W2InC in P6_3/mmc was studied in MS-PBEl, where its formation energy equals 0.27 eV/atom.
Within DFT-r2SCAN, TiTcPdAl in F-43m is found to have a bulk modulus of 200 GPa.
Within WC, stannite copper cadmium tin sulfide in I-42m (remark: doubtful: it includes the strain energy of another functional's geometry) is found to have a formation energy of -0.44 eV/atom.
Within DFT (LDA), Ta4Ir5Bi5 in I-4 (lattice parameters set to Ta4Ir5Sb5 values) is found to have a theoretical band gap of 0.69 eV.
tetragonal TiIr (under uniaxial strain of -0.8% in the [110] direction) was studied in SevenNet-0 (machine-learned potential), where its volume equals 15.1 Å³/atom. In experiments on unstrained TiIr (P4/mmm), the volume is 15.21 Å³/atom (diffraction).
Within MS1, NbAgCu4 in F-43m is found to have a density of states within about 0.2 eV of the Fermi level of 0.419 states/eV per atom.
LaAu2O4 in I4_1/a was studied in DFT-PBEsol, where its volume equals 13.8 Å³/atom.
Within DFT-r2SCAN, Ni2CuGa in P4/mmm (remark: doubtful) is found to have a mean Fermi velocity of 4.021 10⁵ m/s.
Ge3N in Cmmm was studied in rev-vdW-DF2, where its formation energy equals 0.50 eV/atom.
Within DFT-r2SCAN, SrRhAg2F8 in I-4m2 is found to have a net magnetic moment of 0.08 μB/atom.
CaMn2P2 in I4/mmm (biaxial ε∥ = +1%, (001) plane) was studied in DFT-PBEsol, where its lattice constant a equals 3.850 Å, its lattice constant c equals 9.777 Å, its density equals 4.857 g/cm³, its mean distance to the nearest neighbour equals 2.389 Å, its shortest distance from Ca to its first shell of neighbours equals 3.024 Å and its longest distance from Ca to its first shell of neighbours equals 3.111 Å.
TaPt4Ni4 in I4/mmm was studied in AM05 (remark: doubtful: it includes the strain energy of another functional's geometry), where its formation energy equals -0.28 eV/atom.
BaCaNi2Si2 in P4mm was studied in DFT-r2SCAN, where its volume equals 23.4 Å³/atom.
ordered In0.75Ga0.25N in Pm-3m was studied in DFT-r2SCAN, where its Poisson's ratio (Hill average) equals 0.255, its longitudinal speed of sound in a polycrystal equals 6.485 km/s, its transverse speed of sound in a polycrystal equals 3.721 km/s and its elastic Debye temperature equals 537.6 K.
InB3N4 in Cm was studied in HLE17 (remark: doubtful), where its hole mass (harmonic mean over directions) equals 0.648 m_e.
Within M08-SO, Mg2GaSbN4 in Pmn2_1 is found to have a theoretical band gap of 4.99 eV.